{"compound": "gallium aluminum nitride GaAlN2", "space_group": "P4/mmm", "system": "-2% biaxial strain in the (100) plane", "method": "r²SCAN", "volume [Å³/atom]": 8.6}
{"compound": "Zn8SeTe7", "space_group": "P3m1", "system": "-3% biaxial strain in the (10-10) plane", "method": "GGA-PBEsol", "volume [Å³/atom]": 26.2}
{"compound": "Na2LiRhH6", "space_group": "P-3m1", "method": "r²SCAN+D3(BJ)-ATM", "volume [Å³/atom]": 11.2}
{"compound": "Mn4 S1 Te3", "space_group": "R3m", "method": "r²SCAN", "remark": "not the ground state", "volume [Å³/atom]": 29.7}
{"compound": "La2PtSe", "space_group": "R-3m", "method": "HSE06", "volume [Å³/atom]": 28.5}
{"compound": "As2 Ge2 Te5", "space_group": "P-3m1", "system": "-0.8% biaxial strain in the (10-10) plane", "method": "r²SCAN+rVV10", "volume [Å³/atom]": 27.1}
{"compound": "TaInF6", "space_group": "Fm-3m", "method": "GGA-PBEsol", "volume [Å³/atom]": 25.1}
{"compound": "BeZnCd2Se4", "space_group": "P-42m", "method": "PET-OMAD-S+D3(BJ) (machine-learned potential)", "volume [Å³/atom]": 22.7}
{"compound": "Lu4 N2 S2 Se1", "space_group": "C2/m", "method": "r²SCAN", "volume [Å³/atom]": 20.3}
{"compound": "In3Al2P2Sb3", "space_group": "R3m", "method": "r²SCAN+SOC", "volume [Å³/atom]": 28.9}
{"compound": "V3Ni2", "space_group": "I4/mmm", "method": "MEAM (force field)", "volume [Å³/atom]": 12.6}
{"compound": "Ba3 Ge1 O2 S3", "space_group": "Cmm2", "method": "GGA-PBEsol", "volume [Å³/atom]": 25.5}
{"compound": "Ge1 Mg1 Se3", "space_group": "R-3", "method": "GGA-PBEsol", "volume [Å³/atom]": 22.2}
{"compound": "hexagonal InFeO3", "space_group": "P6_3/mmc", "system": "at 9 GPa", "method": "r²SCAN", "remark": "not the ground state", "volume [Å³/atom]": 11.4, "lab value": "InFeO3 (P63/mmc) at ambient pressure: volume = 11.67 Å³/atom (296 K, diffraction)"}
{"compound": "Rh3P2", "space_group": "P-4m2", "method": "GGA-PBEsol", "volume [Å³/atom]": 13.6}
{"compound": "Zn-Au-Al compound ZnAu2Al", "space_group": "P6_3/mmc", "method": "GGA-PBEsol", "volume [Å³/atom]": 16.8}
{"compound": "TaPt2", "space_group": "Immm", "system": "at 12 GPa", "method": "r²SCAN-L", "volume [Å³/atom]": 15.4, "lab value": "TaPt2 (Cmcm) at ambient pressure: volume = 15.90 Å³/atom (diffraction)"}
{"compound": "calcium tin oxide Ca2Sn3O8", "space_group": "C2/m", "method": "LDA", "volume [Å³/atom]": 13.5}
{"compound": "Ta-Pd compound Ta3Pd2", "space_group": "I4/mmm", "system": "-2% biaxial strain in the (001) plane", "method": "r²SCAN-L", "volume [Å³/atom]": 16.7}
{"compound": "Rh-Cu compound RhCu8", "space_group": "I4/mmm", "method": "MACE-MPA-0 (machine-learned potential)", "volume [Å³/atom]": 12.3}
{"compound": "Fr2RbBiH6", "space_group": "Fm-3m", "method": "r²SCAN", "volume [Å³/atom]": 24.6}
{"compound": "gadolinium thallium sulfide GdTlS2", "space_group": "R-3m", "method": "GGA-PBEsol", "volume [Å³/atom]": 25.6}
{"compound": "Ba2MgInZn2Ga4", "space_group": "C222", "system": "-0.5% biaxial strain in the (001) plane", "method": "CHGNet 0.3.0 (machine-learned potential)", "volume [Å³/atom]": 24.5}
{"compound": "Mg-Sn-Bi compound MgSn2Bi2", "space_group": "Cmc2_1", "method": "MACE-MPA-0 (machine-learned potential)", "volume [Å³/atom]": 29.9}
{"compound": "La-Co-Zn compound LaCoZn", "space_group": "P-6m2", "method": "HSE06", "remark": "doubtful: a missing or small moment may come from starting with too little spin, or none", "volume [Å³/atom]": 20.6}
{"compound": "Zr-Mo-Au compound Zr2MoAu", "space_group": "Fm-3m", "method": "MS-PBEl", "volume [Å³/atom]": 19.0}
{"compound": "Ga5Al2P3Sb4", "space_group": "R3m", "system": "-1.5% biaxial strain in the (0001) plane", "method": "PET-OMAD-S (machine-learned potential)", "volume [Å³/atom]": 24.3}
{"compound": "Mo3 S4 Te4 Ti1", "space_group": "P3m1", "system": "+1% uniaxial strain along [11-20]", "method": "rVV10", "volume [Å³/atom]": 22.7}
{"compound": "Lu2OSeF2", "space_group": "R-3m", "system": "-1% biaxial strain in the (11-20) plane", "method": "GGA-PBEsol", "volume [Å³/atom]": 14.3}
{"compound": "As2 In4 P1 Sb1", "space_group": "R3m", "method": "HISS+SOC", "volume [Å³/atom]": 28.7}
{"compound": "BaB2GeO6", "space_group": "R-3", "system": "+1.5% uniaxial strain along [0001]", "method": "r²SCAN", "volume [Å³/atom]": 11.8}
{"compound": "Pd-Au-Sn compound Pd4AuSn", "space_group": "C2/m", "system": "+0.75% uniaxial strain along [001]", "method": "r²SCAN+SOC", "volume [Å³/atom]": 16.1}